First-principles data

Calculations on nickeline (NiAs) (P63/mmc) (+1% biaxial strain in the (0001) plane) with r2SCAN yield a density of states within about 0.2 eV of the Fermi level of 0.524 states/eV per atom, an energy relative to the unstrained cell of 2.395 meV/atom and a mean in-plane stress, positive in tension of 2.622 GPa. With PET-OMAD-S (machine-learned potential), we obtain for WSi₂Ru (Fm3̄m) an energy of formation of -0.27 eV/atom. With r2SCAN, we obtain for TiNaS₂ (R3̄m) a density of states within about 0.2 eV of the Fermi level of 0.599 states/eV per atom, a mean Fermi velocity of 3.246 10⁵ m/s, a Drude plasma energy (mean over directions) of 3.445 eV, a Drude plasma energy (in the basal plane) of 4.164 eV, a Drude plasma energy (along c) of 0.959 eV and a resistivity times mean free path, ρλ (mean over directions) of 16.23 10⁻¹⁶ Ω m². With optB88-vdW, we obtain for SnPd₂Lu (Fm3̄m) an elastic constant C44 of 51.15 GPa, a Poisson's ratio (Hill average) of 0.375, a longitudinal speed of sound in a polycrystal of 3.821 km/s, a transverse speed of sound in a polycrystal of 1.708 km/s and an elastic Debye temperature of 214.1 K. Experiment gives it a Debye temperature of 246 K (cubic L21 Heusler, ceramic, calorimetric, relaxation calorimetry). With PBE+D4, we obtain for face-centered cubic Al (ε_biax = +0.75% in the (001) plane) a resistivity times mean free path, ρλ (in the basal plane) of 4.942 10⁻¹⁶ Ω m² and a resistivity times mean free path, ρλ (along c) of 5.119 10⁻¹⁶ Ω m². With PBEsol, we obtain for Al₂GaPAs₂ (I4̄m2) a lattice constant a of 3.969 Å, a lattice constant c of 16.76 Å, a density of 3.830 g/cm³ and a mean distance to the nearest neighbour of 2.417 Å. With PBE, we obtain for Cd₂MgTe₃ (I4̄m2) an energy of formation of -0.60 eV/atom. With PBEsol, we obtain for IrO₂ (P4₂/mnm) (ε_biax = +1.2% in the (001) plane) a volume of 10.7 Å³/atom. As measured, unstrained IrO2 (P42/mnm) has a volume of 10.68 Å³/atom (diffraction). With PBEsol, we obtain for Al₂PSb (P3m1) a volume of 24.6 Å³/atom. With PET-OMAD-S (machine-learned potential), we obtain for MgLi (P6̄m2) (in the unit cell of LiPt) a lowest optical phonon at the zone centre (negative if imaginary) of 144.3 cm⁻¹. With r2SCAN, we obtain for TaTiN (P3m1) (in the unit cell of TiWN) a density of states within about 0.2 eV of the Fermi level of 0.237 states/eV per atom and a mean Fermi velocity of 4.440 10⁵ m/s. Calculations on InScN₂ (P4̄m2) (ε_biax = +1% in the (001) plane) with PBEsol yield a transverse speed of sound in a polycrystal of 2.901 km/s and an elastic Debye temperature of 395.6 K. Calculations on PtZrGe (F4̄3m) with MACE-MPA-0 (machine-learned potential) (remark: without LO-TO splitting) yield a top optical phonon of 205 cm-1. With LDA, we obtain for cubic BAs (F-43m) (+1.2% biaxial strain in the (110) plane) a volume of 13.5 Å³/atom. In experiments on unstrained BAs (F-43m), the volume is 13.63 Å³/atom (diffraction). With r2SCAN, we obtain for antiperovskite La3InN (Pm-3m) a density of states within about 0.2 eV of the Fermi level of 0.446 states/eV per atom, a Drude plasma energy (mean over directions) of 3.066 eV and a resistivity times mean free path, ρλ (mean over directions) of 25.00 10⁻¹⁶ Ω m². With MEAM (force field), we obtain for cubic TiC (uniaxially strained by -1.5% along [111], zero transverse strain) an energy relative to the unstrained cell of 3.218 meV/atom and a uniaxial stress, positive in tension of -6.445 GPa. Calculations on Ruddlesden-Popper TiSr₂O₄ (I4/mmm) (-1.5% axial strain in the [001] direction) with PBEsol yield a lowest optical phonon at the zone centre (negative if imaginary) of 113.0 cm⁻¹, a mean lattice thermal conductivity at 300 K of 5.317 W/(m K), a lattice thermal conductivity across the c axis at 300 K of 5.563 W/(m K), a lattice thermal conductivity along the c axis at 300 K of 4.826 W/(m K) and a mean lattice thermal conductivity at 300 K with a single isotope of each element of 5.333 W/(m K). As measured, TiSr2O4 (I4/mmm) has a thermal conductivity of 2.9 W/(m K) (film, 200 nm, along c, 295 K, time-domain thermoreflectance). With r2SCAN, we obtain for Li (Fm-3m) a phonon-limited resistivity at 300 K of 8.8 μΩ cm. When Li (Im-3m) is measured, the resistivity is 8.55 μΩ cm (273 K, conductivity). Calculations on AgCu₃I₄ (P4̄3m) with PBEsol yield a volume of 27.9 Å³/atom. With PBE, we obtain for TaHf₂C₃ (P3̄m1) an energy of formation of -0.93 eV/atom. Calculations on HfZrTi2N4 (P4/mmm) with PBEsol yield a phonon-limited resistivity at 300 K of 20.4 μΩ cm. Calculations on SnPb₂S₂Se (P3̄m1) with PBEsol yield a density of 7.232 g/cm³, a mean distance to the nearest neighbour of 2.936 Å, a lattice constant a of 4.182 Å, a lattice constant c of 10.25 Å and a mean distance from the Sn site to its 6 nearest neighbours of 2.892 Å. Calculations on AlInN₂ (P3m1) with PBEsol yield a mean electron mass of 0.13 m_e. Calculations on rock-salt LaS (Fm3̄m) with PBEsol yield an electrons' mean free path at 300 K of 8.058 nm. Calculations on fcc Ir (Fm3̄m) with PBEsol yield a density of states within about 0.4 eV of the Fermi level of 0.942 states/eV per atom, a shear modulus (Hill average) of 243.1 GPa, a Young's modulus (Hill average) of 604.2 GPa, an elastic constant C11 of 649.2 GPa, an elastic constant C12 of 262.5 GPa and an elastic constant C44 of 283.4 GPa. Measurements on it find a shear modulus of 208.88 GPa (A1 (fcc)), a Young's modulus of 520 GPa (291 K), a C11 of 580 GPa (single crystal, 300 K), a C12 of 242 GPa (single crystal, 300 K) and a C44 of 262 GPa (fcc). Calculations on B2 RhAl (Pm-3m) (-1.5% uniaxial strain along [111]) with r2SCAN yield a density of states within about 0.2 eV of the Fermi level of 0.233 states/eV per atom, a mean Fermi velocity of 5.712 10⁵ m/s, a Drude plasma energy (mean over directions) of 4.976 eV, a Drude plasma energy (in the basal plane) of 4.977 eV, a Drude plasma energy (along c) of 4.976 eV and a resistivity times mean free path, ρλ (mean over directions) of 17.39 10⁻¹⁶ Ω m². With PBEsol, we obtain for rock-salt CaTe a lattice constant a of 6.292 Å, a density of 4.472 g/cm³, a mean distance to the nearest neighbour of 3.146 Å, a shortest distance from Te to its first shell of neighbours of 3.146 Å and a longest distance from Te to its first shell of neighbours of 3.146 Å. Measurements on CaTe (Fm-3m) find a = 6.34 Å (rock-salt, 298 K) and a density of 4.33 g/cm³ (B1). Calculations on α-Zr₂N₂S with r2SCAN yield a volume of 14.6 Å³/atom. In experiments on it, the volume is 14.43 Å³/atom (diffraction). With PBEsol, we obtain for zinc-blende ZnSe (at a pressure of 3 GPa) (remark: without LO-TO splitting) a top optical phonon of 225 cm-1. As measured, ZnSe (zinc blende, F-43m) at ambient pressure has a highest zone-centre phonon of 205 cm⁻¹ (powder, 300 K, Raman scattering). With PBEsol, we obtain for Cd₃BaF₈ (Pm3̄m) an elastic Debye temperature of 266.6 K. With PBEsol, we obtain for stishovite (SiO₂) (+1% axial strain in the [100] direction) a lattice constant c of 2.671 Å, a density of 4.238 g/cm³, a mean distance to the nearest neighbour of 1.763 Å, a shortest distance from Si to its first shell of neighbours of 1.763 Å, a longest distance from Si to its first shell of neighbours of 1.819 Å and a mean transverse strain of -0.274 %. In the lab, unstrained SiO2 (stishovite, P42/mnm) shows a = 4.18, c = 2.67 Å (298 K) and a density of 4.28 g/cm³ (calculated from X-ray cell). With PBEsol, we obtain for BAlN2 (R3m) a volume of 8.2 Å³/atom.